DFT results

Sn4N (Cmce) | MACE-MPA-0 (machine-learned potential) (remark: without LO-TO splitting) | highest optical phonon frequency at Γ 146 cm-1
SnV6Sb (Pm-3) | SevenNet-0 (machine-learned potential) (remark: without LO-TO splitting) | highest optical phonon frequency at Γ 218 cm-1
Ru2Co5 (C2/m) | SevenNet-0 (machine-learned potential) (remark: without LO-TO splitting) | highest optical phonon frequency at Γ 237 cm-1
Pt2BaSi (P6_3/mmc) | MACE-MPA-0 (machine-learned potential) (remark: without LO-TO splitting) | highest optical phonon frequency at Γ 286 cm-1
Zn2AgHf (Fm-3m) | N12 (remark: without LO-TO splitting) | highest optical phonon frequency at Γ 183 cm-1
InB3N2As2 (Pmm2) | PET-MAD-S 1.6+D3(BJ) (machine-learned potential) (remark: without LO-TO splitting) | highest optical phonon frequency at Γ 1241 cm-1
PdNi4Co3 (P2/m) | PET-OMat-S (machine-learned potential) (remark: without LO-TO splitting) | highest optical phonon frequency at Γ 265 cm-1
YSc2Al2N5 (R3m) | SevenNet-0 (machine-learned potential) (remark: without LO-TO splitting) | highest optical phonon frequency at Γ 681 cm-1
ordered HfS1.5Te0.5 (P3m1) | rev-vdW-DF2 (remark: without LO-TO splitting) | highest optical phonon frequency at Γ 317 cm-1
C6H8N2O2 (P2_1/c), P = 8 GPa | rVV10 (remark: without LO-TO splitting) | highest optical phonon frequency at Γ 3155 cm-1
AlIrNiGa (F-43m) | GGA-PBEsol (remark: without LO-TO splitting) | highest optical phonon frequency at Γ 309 cm-1
Cu3TeS3F (R3m) | r²SCAN (remark: without LO-TO splitting) | highest optical phonon frequency at Γ 360 cm-1
RbIF6 (R-3m) | PET-MAD-S 1.6 (machine-learned potential) (remark: without LO-TO splitting) | highest optical phonon frequency at Γ 576 cm-1
Li4MnVAs3O12 (P1) | SOGGA (remark: without LO-TO splitting) | highest optical phonon frequency at Γ 874 cm-1
HfMoCo2Si4 (Pmmm) | HSE (remark: without LO-TO splitting) | highest optical phonon frequency at Γ 419 cm-1
Ir2RuTi (P4/mmm) | MACE-MPA-0 (machine-learned potential) (remark: without LO-TO splitting) | highest optical phonon frequency at Γ 194 cm-1
BeCu2GeSe4 (Ama2) | MACE-MPA-0 (machine-learned potential) (remark: without LO-TO splitting) | highest optical phonon frequency at Γ 522 cm-1
AlPtPdHf (F-43m) | HISS (remark: without LO-TO splitting) | highest optical phonon frequency at Γ 237 cm-1
CdGeAs2 (Ama2) | MACE-MPA-0 (machine-learned potential) (remark: without LO-TO splitting) | highest optical phonon frequency at Γ 254 cm-1 [measured: CdGeAs2 (I-42d): highest zone-centre phonon 273.7 cm⁻¹ (room-temperature micro-Raman)]
Ni3Pd3GeSi5 (P4mm) | HSE (remark: without LO-TO splitting) | highest optical phonon frequency at Γ 412 cm-1
Au6TiY2 (P6/mmm) | MACE-MPA-0 (machine-learned potential) (remark: without LO-TO splitting) | highest optical phonon frequency at Γ 164 cm-1
BeCd3Zn6S10 (Pm) | PET-MAD-S 1.6+D3(BJ) (machine-learned potential) (remark: without LO-TO splitting) | highest optical phonon frequency at Γ 568 cm-1
AlGa5As4Sb2 (P3m1) | PET-OMat-S (machine-learned potential) (remark: without LO-TO splitting) | highest optical phonon frequency at Γ 320 cm-1
AgVZr2 (P4/mmm) | MACE-MPA-0 (machine-learned potential) (remark: without LO-TO splitting) | highest optical phonon frequency at Γ 177 cm-1